At the DFT (PBEsol) level, an AuCu(100) slab (Pmmn) (4.2 Å thick film) shows a mean nearest-neighbour distance of 2.550 angstrom, a separation of the film's two opposite outermost atomic planes of 2.878 angstrom and a shortest interatomic distance d_min of 2.453 angstrom.
According to DFT (PBE), a NbVP₂(010) slab (Imm2) (4.9 Å thick film) has a WF of 4.6 eV.
At the DFT (PBE) level, the (110) surface of SnS2 (I-42d) (8.7 Å film) shows a computed energy gap of 1.6 eV. Experimentally, bulk SnS2 (2H, P-3m1) has a band gap of 2.2 eV (indirect).
At the SevenNet-l3i5 (machine-learned potential) level, the neutral O self-interstitial (Oᵢ) in alpha-cristobalite SiO₂ (P4₁2₁2) (24-atom supercell, O-rich conditions) shows an E_form of 2.1 eV.
According to DFT (PBEsol), Ge₂SiC (P3m1) has a N(E) within ~0.2 eV of E_F of 0.186 states/eV per atom and an average v_F of 4.644 10⁵ m/s.
At the DFT (PBE) level, a HfZrN(100) slab (Pmn2₁) (8.2 Å thick film) shows a mean nearest-neighbour distance of 2.167 angstrom, a separation of the film's two opposite outermost atomic planes of 6.385 angstrom and a shortest interatomic distance d_min of 2.068 angstrom.
According to PBE+D3(BJ), In3GaS4 (Pm) has a m_e* of 0.16 m₀.
According to PET-OMat-S (machine-learned potential), a sheet of In2GaSb3Te9 has a formation energy per atom of -0.2 eV atom⁻¹.
At the DFT (PBEsol) level, a beta-LiAl(110) slab (Fd3̄m) (11.2 Å thick film) shows a N(E) within ~0.2 eV of E_F of 0.238 states/eV per atom.
According to DFT (PBEsol), TaNbCN (Pmm2) has a N(E) within ~0.4 eV of E_F of 0.385 states/eV per atom.
According to optB88-vdW, Sb incorporated on the As sublattice (SbAs) in BaCu₂PAs (I4mm) (1 of 5 replaced) (remark: doubtful: it includes the strain energy of another functional's geometry) has a substitutional energy of 0.5 eV.
At the DFT (PBEsol) level, a B2 AgCd(110) slab (14.1 Å thick film) shows a computed energy gap of 0.0 eV. As measured, bulk AgCd (Pm-3m) has a band gap of 0 eV (metallic, no gap).
According to PET-OMAD-S (machine-learned potential), YSc₄N₅ (I4/mmm) has a C44 of 149.8 GPa.
According to PBE+D3(BJ), the (11-20) surface of In2PSb (R3m) (4.4 Å film) has an electron affinity of 3.6 eV.
According to hybrid DFT (HSE06), Zn₂VAsO₇ (Cm) has a computed largest gap near E_F of 4.170 eV and a computed energy of the lowest unoccupied state relative to the highest occupied state of 4.170 eV.
At the rVV10 level, 3R graphite (C) shows a volume of 9 Å3/atom. In the lab, C (R-3m) shows a volume of 8.74 Å³/atom (diffraction).
At the DFT (PBE) level, the (11-20) surface of δ-WN (P-6m2) (7.2 Å film) shows a N(E) within ~0.2 eV of E_F of 0.614 states/eV per atom.
At the DFT (PBE) level, an InCu₃O₂(0001) slab (R3̄m) (9.8 Å thick film) shows an IP of 4.4 eV.
At the MACE-MPA-0+D3(BJ) (machine-learned potential) level, the neutral O vacancy (VO) (3-fold site) in Sr₃As₂O₈ (R3̄m) (52-atom supercell, referenced to the pure elements) shows an E_form of 3.0 eV.
According to MACE-MPA-0+D3(BJ) (machine-learned potential), Si incorporated on the N sublattice (SiN) (site 6 of 6) in In₂GaAl₃N₆ (P3m1) (1 of 18 replaced) has a substitutional energy of 4.4 eV.
At the DFT (r2SCAN) level, a norsethite BaMgC₂O₆(112̄0) slab (R3̄m) (10.1 Å thick film) shows an IP of 6.9 eV.
At the WC level, a NaCl-type YSb(001) slab (15.3 Å thick film) (remark: doubtful: it includes the strain energy of another functional's geometry) shows a surface energy per unit area of 0.6 J/m^2.
According to DFT (PBE), a (001) film of Fe (about 7 Å thick) has a WF of 3.8 eV.
According to hybrid DFT (HSE06), a nanosheet of ordered MgBr₀.₅Cl₁.₅ (C2/m) (1L) has an electron affinity of 1.9 eV.
According to DFT (PBE), NbMoCN (P3m1) has a N(E) within ~0.4 eV of E_F of 0.353 states/eV per atom.
According to DFT (LDA), Cs₂SBr₃I₃ (R3m) has a formation energy per atom of -1.2 eV atom⁻¹.
According to PET-OMat-S (machine-learned potential), BaSi (Cmcm) has a volume of 32 Å3/atom. Measurements on it find a volume of 30.97 Å³/atom (diffraction).
At the PBE+D3 level, tetradymite-type Sb₂SeTe₂ (R3̄m) (with -0.8% equibiaxial strain parallel to (0001) in the ordered crystal's frame) shows a computed energy of the lowest unoccupied state relative to the highest occupied state of 0.081 eV.
According to DFT (r2SCAN), L11 NiCu (remark: doubtful) has a N(E) within ~0.2 eV of E_F of 0.801 states/eV per atom.
According to DFT (PBEsol), Mg incorporated on the Sb sublattice (MgSb) (next to 3 Sb and 3 Te) in Ge₂BiSb₃Te₈ (P1) (1 of 6 replaced) has a lattice parameter a of 4.190 angstrom, a unit cell dimension b of 7.289 angstrom, a cell parameter along the c axis of 13.58 angstrom, an average nearest-neighbor distance at the 6-coordinate dopant site of 3.001 angstrom and a ΔV/V (per-atom volumes) of -0.541 %.
According to DFT (PBEsol), the (10-10) surface of wurtzite ZnO (P63mc) (11.2 Å film) has a mean nearest-neighbour distance of 1.915 angstrom, a separation of the film's two opposite outermost atomic planes of 9.333 angstrom and a shortest interatomic distance d_min of 1.841 angstrom.
According to PBE+D3(BJ), TaW₂ZrSeS₇ (Pm) has a N(E) within ~0.4 eV of E_F of 0.486 states/eV per atom and an alloy formation enthalpy from the Pmm2 parent compounds TaW₂ZrS₈ and TaW₂ZrSe₈ of 4.960 meV/atom.